Calculations on Mg2NiCu (Fm-3m, no. 225) with r2SCAN yield an electronic density of states near the Fermi level (within about 0.2 eV) of 0.412 states/eV per atom, a mean Fermi velocity ⟨vF⟩ of 7.965 10⁵ m/s, a polycrystalline shear modulus in the Voigt-Reuss-Hill approximation of 40.17 GPa, a VRH Young's modulus of 104.4 GPa, an elastic constant C11 of 108.3 GPa and an elastic constant C12 of 75.82 GPa. With HSEsol, we obtain for Al3SbAs2 (P-3m1) an electronic density of states near the Fermi level (within about 0.2 eV) of 0.249 states/eV per atom. Calculations on AgAu2Pb (Cmc21, no. 36) (ε_biax = -1.5% in the (100) plane) with PBEsol (remark: doubtful) yield an electronic density of states near the Fermi level (within about 0.2 eV) of 0.386 states/eV per atom and an E_strained − E_unstrained of 0.927 meV atom⁻¹. Calculations on CoCu3Al6 (P3m1, no. 156) with r2SCAN-L yield an electronic density of states near the Fermi level (within about 0.2 eV) of 0.186 states/eV per atom. Calculations on Co5Fe (Cmmm) (on the lattice of Cu5Fe) with OFR2 yield an electronic density of states near the Fermi level (within about 0.2 eV) of 0.852 states/eV per atom, a spin polarization near the Fermi level of -65.92 % and a maximum local spin moment of 2.817 μB. Calculations on InGa3As2Bi2 (Pmm2) with N12 yield an electronic density of states near the Fermi level (within about 0.2 eV) of 0.070 states/eV per atom. Calculations on Mn3P (Cmcm, no. 63) (uniaxial [010] strain of -1.6%) with PBEsol yield an electronic density of states near the Fermi level (within about 0.2 eV) of 0.891 states/eV per atom, a spin polarization near the Fermi level of -20.70 %, a maximum local spin moment of 1.724 μB, an E_strained − E_unstrained of 2.907 meV atom⁻¹ and a uniaxial stress σ (positive in tension) of -5.112 GPa. With r2SCAN, we obtain for Hf2Ni6B (Fm-3m) an electronic density of states near the Fermi level (within about 0.2 eV) of 0.657 states/eV per atom. Calculations on Mn2Co3Sn (P-3m1, no. 164) (constrained to the Mn2Co3Ge lattice) with WC yield an electronic density of states near the Fermi level (within about 0.2 eV) of 0.305 states/eV per atom, a spin polarization near the Fermi level of 99.29 % and a maximum local spin moment of 2.840 μB. Calculations on W2CoPtNi2 (P4mm, no. 99) with r2SCAN+SOC yield an electronic density of states near the Fermi level (within about 0.2 eV) of 0.805 states/eV per atom, a maximum local spin moment of 1.742 μB and a largest orbital moment magnitude on any atom of 0.092 μB. Calculations on ZrRuCoGe (F-43m, no. 216) with PBEsol yield an electronic density of states near the Fermi level (within about 0.2 eV) of 0.453 states/eV per atom, a mean Fermi velocity ⟨vF⟩ of 2.896 10⁵ m/s, a spin polarization near the Fermi level of 75.59 %, a polycrystalline shear modulus in the Voigt-Reuss-Hill approximation of 55.40 GPa, a VRH Young's modulus of 152.5 GPa and an elastic constant C11 of 258.0 GPa. Calculations on In2Ga2SbTe3 (Imm2, no. 44) (constrained to the Al2In2SbTe3 lattice) with PBEsol yield an electronic density of states near the Fermi level (within about 0.2 eV) of 0.342 states/eV per atom. Calculations on In2CoNiSn2 (R3m) (-0.8% biaxial strain in the (11-20) plane) with r2SCAN-L yield an electronic density of states near the Fermi level (within about 0.2 eV) of 0.569 states/eV per atom. With TM, we obtain for Co8Pt (I4/mmm, no. 139) an electronic density of states near the Fermi level (within about 0.2 eV) of 0.999 states/eV per atom, a spin polarization near the Fermi level of -70.15 % and a maximum local spin moment of 1.786 μB. Calculations on Ta2MoSe4Te2 (P3m1, no. 156) (ε_biax = +1.5% in the (0001) plane) with MVS yield an electronic density of states near the Fermi level (within about 0.2 eV) of 0.631 states/eV per atom. With PBEsol, we obtain for L12 Fe3Ga (all spins aligned parallel) an electronic density of states near the Fermi level (within about 0.2 eV) of 0.562 states/eV per atom, a mean Fermi velocity ⟨vF⟩ of 2.601 10⁵ m/s, a spin polarization near the Fermi level of 0.09 % and a maximum local spin moment of 2.321 μB. When Fe3Ga (Fm-3m) is measured, the ordered moment is 1.7 μB (for Fe).